crystal  symmetry  system  theory  remark  result  experimental value
Sm2InTe  Cmcm  -  r²SCAN  without scattering by electrons; metallic, and in good metals electrons carry most of the heat; the lattice part leaves out scattering by electrons, so may be too high  lattice thermal conductivity κa at 300 K from r2SCAN BTE calculations 7.68 W/m-K; BTE-calculated b-direction phonon thermal conductivity κph at 300 K in r2SCAN 3.78 W/m-K; lattice thermal conductivity along [001] at 300 K obtained by solving the BTE with r2SCAN force constants 8.04 W/m-K; isotopically pure average lattice thermal conductivity at 300 K (r2SCAN, BTE) 6.71 W/m-K; lattice thermal conductivity along the most conductive direction at 300 K (BTE, r2SCAN) 8.04 W/m-K  -
Rb₂NaMnF₆  I4/mmm, No. 139  -  r²SCAN  -  E_form -3.04 eV per atom  -
Ti₂V₂C₃  C2/c, No. 15  -  r²SCAN  -  electron-phonon resistivity at 300 K 36.8 μΩ cm  -
larnite (calcium orthosilicate)  -  -  r2SCAN, from the elastic constants  -  longitudinal sound velocity vl (polycrystalline average) 7.44 km/s; polycrystalline transverse sound velocity 4.12 km/s; θD from the elastic constants Cij 589 K  -
perovskite calcium ferrate(IV)  Pnma, No. 62  -  r2SCAN, for the best-conducting or the mean polarisation  above a zero of ε1 at 1.05 eV that is too damped to count  energy of the first plasmon for the polarisation of highest conductivity or averaged over polarisations 10.66 eV  -
AgFeCl5  C2/c  -  r2SCAN+rVV10  -  calculated electronic band gap 0.21 eV  -
BaAgBiSe₃  P2₁/c, No. 14  -  HSE  -  mean atomic volume 28.7 Å³ per atom  -
SrO₃  Aea2, No. 41  temperature: 300  Boltzmann equation in the hybrid HSE06  -  HSE06-BTE average phonon linewidth normalized by frequency at 300 K 11.69 %  -
Ta3Te2  I4/mmm  -  r²SCAN  -  energy width of the hyperbolic regime 0.28 eV; CIELAB chroma C*ab 3; lightness L* 75; CIE a* 0.00; b* color value (+ yellow, − blue) 3; lowest principal plasma energy 1.83 eV  -
KBaCu₂Te₄  I4mm, No. 107  -  r2SCAN+rVV10, for the best-conducting or the mean polarisation  -  energy of the first plasmon for the polarisation of highest conductivity or averaged over polarisations 2.18 eV  -
Li₂VF₆  P4₂/mnm, No. 136  -  Boltzmann equation in r2SCAN  -  r2SCAN BTE coherent share of κ_lat at 300 K 20.23 %; r2SCAN Boltzmann-equation mean phonon linewidth relative to frequency at 300 K 6.54 %  -
rock-salt strontium monoxide  Fm3̄m, No. 225  start: r²SCAN  GW (G0W0 from r2SCAN)  -  calculated electronic band gap 5.62 eV  band gap = 5.7 eV
DyFe₄Si₂  Pnnm, No. 58  -  r²SCAN  -  E_form -0.40 eV per atom  -
Sr₃Ga₄O₉  P1̄, No. 2  -  Boltzmann equation in r2SCAN  -  r2SCAN BTE coherent share of κ_lat at 300 K 21.33 %; max/min LTC anisotropy at 300 K (DFT-r2SCAN + BTE) 1.40; lowest directional κL at 300 K (r2SCAN) 1.75 W/m-K; r2SCAN Boltzmann-equation mean phonon linewidth relative to frequency at 300 K 2.65 %; κl,avg (300 K, phonon BTE, r2SCAN) 2.12 W/m-K  -
BaTi₅O₁₁ (barium pentatitanate)  P2₁/c, No. 14  -  r2SCANh, of the electrons alone, at long wavelengths  -  double refraction 0.067; real part of the refractive index 2.251  -
AgHgAsS₃  Cc, No. 9  (110) face  r2SCAN+rVV10  -  surface energy 0.41 J m⁻²  -
Nb₃P  P4₂/n, No. 86  -  r²SCAN  -  magnetic moment 0.00 μ_B/atom  -
Pb₃(BO₃)₂  C2/m, No. 12  -  HSE  -  calculated electronic band gap 3.75 eV  -
Cu₂CdSiTe₂S₂  Fmm2, No. 42  -  r²SCAN  -  E_form -0.38 eV per atom  -
antiperovskite Sr3SbN  Pm-3m  -  HSE06 with independent particles  -  ε∞ (HSE06-IPA) 7.52; α at 193 nm based on the HSE06 electronic structure 104.53 per μm  -
Cu₂CdSiSe₄  I4̄2m, No. 121  -  r2SCANh  -  calculated minimum direct energy gap 1.44 eV; calculated band gap with SOC 1.39 eV; calculated density 5.42 g/cm3; formation energy ΔEcp relative to the most competing phases -20 meV/atom  -
NaAg₈Al₄  I4/mmm, No. 139  -  r²SCAN  -  bulk modulus 87 GPa  -
TlPrTe₂  R3̄m, No. 166  -  HSE  4f levels left out  calculated minimum direct energy gap 1.92 eV; calculated band gap with SOC 0.99 eV  -
Fe (elemental iron)  Im3̄m, No. 229  nonmagnetic calculation  r²SCAN  -  E_form 1.05 eV per atom  -
ZrNbN  P4/nmm  -  r²SCAN  -  calculated density 7.58 g/cm3; formation energy ΔEcp relative to the most competing phases 42 meV/atom; energy of cohesion 6.90 eV per atom; density of states at the Fermi energy 0.46 per eV per atom  -
Cu₂MnAlSe₄  I4̄, No. 82  -  r2SCAN, from the optical spectrum  -  plasma frequency of the Drude term 2.11 eV  -
orthorhombic Gd₂TiO₅  -  -  Boltzmann equation in r2SCAN  -  r2SCAN BTE coherent share of κ_lat at 300 K 7.86 %; r2SCAN Boltzmann-equation mean phonon linewidth relative to frequency at 300 K 2.20 %  -
Ag6(TeO6)(O2)  R-3  -  r²SCAN  -  calculated density 7.20 g/cm3; formation energy ΔEcp relative to the most competing phases 42 meV/atom; energy of cohesion 3.19 eV per atom  -
Ag₄Au₃Ga  I4/mmm, No. 139  -  r2SCAN+rVV10  -  magnetic moment 0.00 μ_B/atom  -
MgIn₂Te₄ (magnesium indium telluride)  I4̄, No. 82  -  r2SCAN+rVV10 with independent particles and HSE06's gap  -  polarization-dependent absorption edge shift 0.05 eV; ion-clamped dielectric constant within the independent-particle approximation (IPA) 7.64; photovoltaic efficiency limit for an absorber thickness of 500 nm 20.8 %; optical absorption coefficient α at 589 nm 1.68 per μm  -
La₂CdGe₃  Pnma, No. 62  gap: HSE06, wavelength: 193, period: 100, width: 30, height: 150  Meep, on PBEsol  -  polarization extinction ratio (PER) of the wire grid at 193 nm 13.3 dB; WGP transmission T (λ = 193 nm) 29 %  -
Mo3Si4  I4/mmm  -  r²SCAN  -  ρ(300 K) for 8 nm × 8 nm wire (r2SCAN, SOC-corrected where applicable) 76.6 μΩ cm; electron transport relaxation time τtr at 300 K (Drude model, r2SCAN, incl. any SOC correction) 23.6 fs; phonon-limited resistivity at 77 K from the Ziman formula (r2SCAN, including any spin-orbit correction) 3.18 μΩ cm; Drude plasma frequency from r2SCAN, SOC-corrected where applicable 2.35 eV; phonon-limited TCR at 300 K 0.406 % per K; resistivity anisotropy ρ_max/ρ_min (r2SCAN, with any spin-orbit correction) 1.10  -